Simulation summary

At the hybrid DFT (HSE06) level, hexagonal Mo3Nb2N5 (#187) (remark: doubtful: it includes the strain energy of another functional's geometry) shows a formation energy of -0.65 eV per atom. At the DFT (PBEsol) level, ScInS2 (R3m) shows a formation energy of -1.35 eV per atom. According to PET-MAD-S 1.6 (machine-learned potential), triclinic Nb5TaZrHfS12 (#1) has a formation energy of -1.32 eV per atom. According to hybrid DFT (HSE06), tetragonal ZnAgBa4 (#123) has a formation energy of -0.14 eV per atom. At the DFT (r2SCAN) level, monoclinic ordered Zn0.5Cd0.5Sb2 (#7) shows a formation energy of -0.07 eV per atom. According to DFT (PBEsol), monoclinic PbSnGe4S2Te4 (#8) has a formation energy of -0.22 eV per atom. According to AM05, tetragonal PdCaGeSi2 (#107) (remark: doubtful: it includes the strain energy of another functional's geometry) has a formation energy of -0.55 eV per atom. According to hybrid DFT (HSE06), cubic SnTi3 (#223) (remark: doubtful: it includes the strain energy of another functional's geometry) has a formation energy of -0.27 eV per atom. At the MS-B86bl level, hexagonal PdSrSb (#194) shows a formation energy of -0.93 eV per atom. According to DFT (PBEsol), monoclinic Ta3CN2 (#8) has a formation energy of -1.01 eV per atom. At the DFT (PBEsol) level, monoclinic Zn2CaGe2 (#12) shows a formation energy of -0.36 eV per atom. At the PBEsol+D3(BJ) level, Ba2ZnSn (Fm-3m) shows a formation energy of -0.49 eV per atom. According to r2SCAN+rVV10, Cd2Hg3STe4 (R3m) (remark: doubtful: it includes the strain energy of another functional's geometry) has a formation energy of -0.32 eV per atom. At the DFT (PBEsol) level, monoclinic Bi2HgInP2 (#6) shows a formation energy of 0.09 eV per atom. At the DFT (r2SCAN) level, orthorhombic RuTi2Si2 (#71) shows a formation energy of -0.77 eV per atom. At the DFT (LDA) level, monoclinic W4GaInCu2O16 (#5) (remark: doubtful: it includes the strain energy of another functional's geometry) shows a formation energy of -2.12 eV per atom. According to PET-OMat-S+D3(BJ) (machine-learned potential), trigonal Al3As3Si3Se2S (#157) has a formation energy of -0.39 eV per atom. According to revTPSS, V4TiC4 (I4/m) (remark: doubtful: it includes the strain energy of another functional's geometry) has a formation energy of -0.69 eV per atom. At the DFT (r2SCAN) level, WRh2Al (P4/mmm) shows a formation energy of -0.64 eV per atom. At the DFT (r2SCAN) level, trigonal In2PBi (#156) shows a formation energy of -0.13 eV per atom. According to hybrid DFT (HSE06), B11 TiAg (#129) (remark: doubtful: it includes the strain energy of another functional's geometry) has a formation energy of -0.05 eV per atom. Measurements on it find a formation enthalpy of -3.199 kJ/mol, or -0.01658 eV/atom (powder, direct synthesis calorimetry). According to PET-OMAD-S (machine-learned potential), trigonal Hg4Sn2Se5Te (#156) has a formation energy of -0.16 eV per atom. At the MACE-MPA-0 (machine-learned potential) level, rhombohedral TiBaS3 (#167) shows a formation energy of -1.61 eV per atom. At the DFT (r2SCAN) level, In5N2As3 (Imm2) shows a formation energy of -0.13 eV per atom. According to r2SCAN+rVV10+SOC, CdHg2ZnTe4 (P-4m2) has a formation energy of -0.34 eV per atom. According to PBEsol+D3(BJ), orthorhombic SnAg2BaS4 (#23) (remark: doubtful: it includes the strain energy of another functional's geometry) has a formation energy of -0.84 eV per atom. At the MACE-MPA-0+D3(BJ) (machine-learned potential) level, triclinic AlPSSe3 (#1) shows a formation energy of -0.43 eV per atom. According to optB88-vdW, trigonal VW2Si2C5 (#156) has a formation energy of 0.20 eV per atom. At the DFT (r2SCAN) level, orthorhombic WNb3CN2 (#44) shows a formation energy of -0.77 eV per atom. According to DFT (LDA), Rh2Ni (Immm) (remark: doubtful: it includes the strain energy of another functional's geometry) has a formation energy of 0.05 eV per atom. At the hybrid DFT (HSE06) level, trigonal Pd2LaMgGe2 (#164) (remark: doubtful: it includes the strain energy of another functional's geometry) shows a formation energy of -0.91 eV per atom. According to BEEF-vdW, trigonal Mo3ZrS6Te2 (#156) has a formation energy of -0.80 eV per atom.